[DFT-HSE06] BiAlCdTe (R3m): net moment = 0.00 μB per atom
[r2SCAN+rVV10] Ga₂Ni₆Dy₃ (Im3̄m): energy of formation = -0.57 eV per atom
[DFT-r2SCAN] TaHfSe₄ (P3m1): energy of formation = -1.20 eV per atom
[ensemble Monte Carlo (on r2SCAN's valleys corrected by HSE06, with an input set by hand)] α-SnSe, bands: hse06, direction: fastest, kelvin: 300, field: 100, length: 50, screening: 0.074 (remark: with an input chosen by hand, with couplings borrowed from higher states): electron mobility along the field by Monte Carlo = 87 cm²/(V s)
[DFT-r2SCAN] LiCa4In3 (R32): volume = 28.3 Å³ per atom
[r2SCAN+rVV10] (103̄)-oriented Nb₂Sr₆O₁₁ surface (P1) (remark: perhaps lowered by a distortion): surface energy = 1.18 J/m²
[DFT-r2SCAN] (112)-oriented CoLa₂O₄ surface (P4₂/ncm): surface energy = 0.96 J/m²
[DFT-r2SCAN] pyroxene ZnCaGe₂O₆: density = 4.82 g/cm³, energy above competing phases = 10 meV/atom, cohesive energy = 4.99 eV/atom
[r2SCAN+U] 9R-MnBaO₃ (R3̄m): volume = 13.0 Å³ per atom [measured: volume = 12.93 Å³/atom (diffraction)]
[DFT-r2SCAN] Al₂Cu₄Y (I4/mmm): energy of formation = -0.37 eV per atom
[r2SCAN+rVV10] (221)-oriented GaY₃O₆ surface (Cmc2₁) (remark: may be polar): surface energy = 1.44 J/m²
[DFT-r2SCAN] (021)-oriented Al₄NiEr surface (Cmcm), without spin polarization: work function = 3.74 eV
[DFT-r2SCAN] (210)-oriented Ni₂LiSi surface (Fm3̄m), without spin polarization: surface energy = 1.77 J/m²
[r2SCAN+rVV10] ScB₃O₆ (C2): density = 2.56 g/cm³, energy above competing phases = 70 meV/atom, cohesive energy = 6.92 eV/atom
[DFT-r2SCAN] Ru₂Tl₂O₇ (Fd3̄m) (remark: the magnetic order is undecided): largest atomic moment = 1.11 μB, magnetisation = 0.00 T
[r2SCAN+U] V₄Zn₂O₉ (C2/m): shear modulus = 41 GPa, Young's modulus = 114 GPa
[r2SCAN+rVV10] LaTe2 (Pma2), (211) surface: surface energy = 0.58 J/m²
[HSEsol] normal spinel In₂MgS₄: calculated band gap = 2.68 eV
[DFT-r2SCAN] TlHf₂C MAX phase: volume = 17.7 Å³ per atom
[DFT-r2SCAN] TaGeSi (P3₂12): phonon-limited resistivity at 300 K along the best direction in r2SCAN = 36.76 μΩ cm
[DD-r2SCANH with spin-orbit coupling] Au₂La₄O₉ (Pbcn): excess of the least direct gap over the band gap by DD-r2SCANH = 0.01 eV
[r2SCAN+rVV10] (101)-oriented C₂SF₁₃As surface (P2₁/c) (remark: perhaps lowered by a distortion): surface energy = 0.12 J/m²
[DFT-r2SCAN] AlNbTiC (P3̄m1): ratio of the second-greatest to the greatest of the three principal plasma energies = 1, share of sunlight that a flat surface absorbs = 48 %, transmittance of daylight through a film 200 nm thick = 0.00 %, plasmonic quality −ε1/ε2 at 555 nm = 0.00, reflectance at 555 nm = 43 %, contrast of the reflectance between polarisations at 555 nm = 3 points
[DFT-r2SCAN] high cristobalite (SiO₂): density = 1.97 g/cm³, cohesive energy = 6.45 eV/atom [measured: density = 2.2 g/cm³ (β-cristobalite (high), high-temperature phase); SiO2 (phase not stated): cohesive energy = 424 kcal/mol]
[DFT-HSE06] SnSr₂O₄ (Cmce): calculated band gap = 4.70 eV [measured: optical gap = 4.6 eV (roughly, at an unstated temperature, by optical absorption)]
[DFT-r2SCAN] AgSn4 (Ccce): bulk modulus = 56 GPa
[DFT-r2SCAN] Fe₂Ca₂N₃ (C2/m) (remark: without scattering by spins): lattice thermal conductivity along b at 300 K by the Boltzmann equation in r2SCAN = 7.02 W/(m K), mean lattice thermal conductivity with one isotope of each element at 300 K by the Boltzmann equation in r2SCAN = 7.88 W/(m K)
[r2SCAN+rVV10 with independent particles and HSE06's gap, where absorption reaches 1 per μm] chalcopyrite CdSiP₂ (remark: 0.73 eV above the gap): photon energy at which absorption reaches 1 per μm = 2.70 eV
[DFT-r2SCAN] CaSb₃O₆ (R3̄): transmittance of daylight through a film 10 nm thick = 84 %, plasmonic quality −ε1/ε2 at 633 nm = 0.00, reflectance at 633 nm = 15 %, contrast of the reflectance between polarisations at 633 nm = 4 points
[DFT-HSE06] Ag2CdSnTe4 (I-42m): lattice thermal conductivity in its best direction at 300 K by the Boltzmann equation in HSE06 = 1.80 W/(m K), rise in the lattice thermal conductivity in HSE06 at 300 K with one isotope of each element = 0.44 %
[r2SCAN, with independent particles] RhV (Cmmm): film's extinction coefficient k at 193 nm = 2.62, film's refractive index n at 193 nm = 0.89, thickness for an optical density of 3 at 193 nm = 43 nm
[HSEsol] polar Dion–Jacobson phase Nb₂NdCsO₇: volume = 14.9 Å³ per atom [measured: volume = 15.13 Å³/atom (diffraction)]